PBEsol gives AgCuMn₂Sb₂ (P4̄m2) (+0.75% biaxial strain in the (001) plane) a density of states within about 0.2 eV of the Fermi level of 0.543 states/eV per atom, a largest spin moment on one atom of 3.565 μB, an energy relative to the unstrained cell of 0.431 meV/atom and a mean in-plane stress, positive in tension of 0.622 GPa.
r2SCAN gives NbWSe4 (P-6m2) (-1.2% biaxial strain in the (0001) plane) a density of states within about 0.2 eV of the Fermi level of 0.432 states/eV per atom.
PBEsol predicts that IrAgCd₄Al₂ (R3m) (at 5 GPa) has a lattice constant a of 4.329 Å, a lattice constant c of 26.90 Å, a density of 9.173 g/cm³, a mean distance to the nearest neighbour of 2.649 Å, a shortest distance from Ag to its first shell of neighbours of 2.778 Å and a longest distance from Ag to its first shell of neighbours of 2.915 Å.
r2SCAN+rVV10 gives BaCaHf2O6 (I-42m) (remark: doubtful: it includes the strain energy of another functional's geometry) a formation energy of -3.76 eV per atom.
As measured, Li2Te (Fm-3m) at ambient pressure has a volume of 22.93 Å³/atom (diffraction). r2SCAN+D3(BJ) gives antifluorite Li₂Te (Fm3̄m) (at 1 GPa) a volume of 21.7 Å³ per atom.
PBE gives CdHg₂Se₂Te (Imm2) (remark: doubtful: it includes the strain energy of another functional's geometry) a formation energy of -0.32 eV per atom.
When SrHfO3 (perovskite) at ambient pressure is measured, the density is 7.74 g/cm³ (from unit-cell volume). PBEsol predicts that SrHfO₃ (Amm2) (at 10 GPa) has a density of 7.881 g/cm³, a mean distance to the nearest neighbour of 2.189 Å and a shortest distance from Hf to another atom of 2.022 Å.
PBEsol gives Al₂NP (P3m1) (+1% biaxial strain in the (0001) plane) (remark: without LO-TO splitting) a highest zone-center phonon of 642 cm⁻¹.